First-principles data

With PBEsol, we obtain for Ta (Im-3m) (remark: doubtful) a room-temperature resistivity of 12 μΩ-cm. In the lab, it shows a resistivity of 13.1 μΩ cm (polycrystal, 293 K, handbook value).